DFT results

## RuAsO4 (I41md, #109), H-for-O substitution (next to 2 As and 1 Ru), 1 in 16
DFT-PBEsol results
substitution energy: 2.5 eV

## SrMg2Rh2 (P4/mbm, #127), (100) face, 11.6 Å film
DFT-r2SCAN results
electronic DOS in a window of about ±0.2 eV centered on the Fermi energy: 0.550 states/eV per atom

## IrRhCoAl3 (P4mm, #99)
HSEsol results
magnetic moment per atom: 0.1 μ_B/atom

## HfTiAl2 (P4/mmm), neutral Al-on-Ti antisite, 32-atom cell, from the pure elements
PET-OMAD-S (machine-learned potential) results
E_f: 0.0 eV

## YAgS2, (001)-oriented slab, about 12 Å thick (on the ordered crystal's own axes), with Te for the outermost S
DFT-PBEsol results
electron affinity (EA): 4.0 eV

## MgScZr (P4/nmm)
DFT-r2SCAN results
cell parameter a: 3.236 Å
lattice constant c: 13.41 Å

## Fe6Co2PdPtNi6 (Fmm2, #42)
DFT-r2SCAN results
mass density: 9.777 g/cc
mean NN distance: 2.493 Å
cell parameter a: 7.030 Å
b-axis lattice constant: 7.305 Å
lattice constant c: 14.64 Å
average distance between Pt and its 12 nearest neighbours: 2.581 Å

## VSnO2 (R-3m, #166), (11-20) face, 9.1 Å film
DFT-HSE06 results
remark: doubtful: it includes the strain energy of another functional's geometry
surface energy: 1.0 J m⁻²

## Ag3Te2 (P2, #3), Li-for-Ag substitution (10-fold site), 1 in 18
DFT-HSE06 results
electronic DOS in a window of about ±0.4 eV centered on the Fermi energy: 0.405 states/eV per atom

## TaB2 (P-3m1, #164), Al-for-Ta substitution, 1 in 18
DFT-HSE06 results
electronic DOS in a window of about ±0.4 eV centered on the Fermi energy: 0.273 states/eV per atom

## Cs2PbCl2Br2 (I4/mmm, #139), (100) face, 14.0 Å film
DFT-HSE06 results
theoretical band-gap energy: 3.6 eV

## BaHf3N4 (P63/mmc, #194), Ti-for-Hf substitution (site 2 of 2), 1 in 18
r2SCAN+SOC results
electronic DOS in a window of about ±0.4 eV centered on the Fermi energy: 0.271 states/eV per atom

## KLiS (P63/mmc), (11-20) surface, 10.4 Å film
BEEF-vdW results
electron affinity (EA): 2.4 eV

## Sc4InAl2N7 (Cm, #8), neutral Sc vacancy (site 4 of 4), 42-atom cell
DFT-HSE06 results
theoretical largest gap near E_F: 1.520 eV
theoretical energy of the lowest unoccupied state relative to the highest occupied state: 0.000 eV
maximum spin magnetic moment on a single atom: 0.591 μB

## Sr5Ag2Zn (Fmmm, #69), Y-for-Sr substitution (9-fold site), 1 in 20
TM results
electronic DOS in a window of about ±0.4 eV centered on the Fermi energy: 0.861 states/eV per atom

## AgAlSe2 (P42/m, #84), (101) face, 12.9 Å film
HSEsol results
theoretical band-gap energy: 3.4 eV
lab value: bulk AgAlSe2 (I-42d): band gap = 2.55 eV

## AgCuSnTe3 (P21/m, #11), (010) face, 8.6 Å film
DFT-PBEsol results
work function: 4.8 eV

## CsKCl2F2 (I4mm, #107)
DFT-HSE06 results
cell parameter a: 4.049 Å
lattice constant c: 19.64 Å

## Cu2MnGaSe4 (I-42m, #121)
DFT-PBEsol results
electronic DOS in a window of about ±0.4 eV centered on the Fermi energy: 0.338 states/eV per atom
electron spin polarization in an energy window around E_F: 69.73 %
maximum spin magnetic moment on a single atom: 3.834 μB

## In6GaTe4Se3 (Cm, #8), S-for-Se substitution (site 3 of 3), 1 in 9
DFT-PBEsol results
electronic DOS in a window of about ±0.4 eV centered on the Fermi energy: 0.416 states/eV per atom

## YNiZn3 (P21/m, #11), (010) face, 8.0 Å film
DFT-HSE06 results
remark: doubtful: it includes the strain energy of another functional's geometry
surface energy: 1.2 J m⁻²

## Y4CS3 (I4/mmm, #139)
DFT-PBEsol results
remark: without LO-TO splitting
highest phonon wavenumber at q = 0 (without LO–TO splitting): 449 cm-1

## Tl2ZnF4 (I4/mmm, #139), (001) face, 6.9 Å film
DFT-PBEsol results
electron affinity (EA): 2.2 eV

## Ni2CuIn2 (P-3m1)
DFT-r2SCAN results
volume: 16 A^3/atom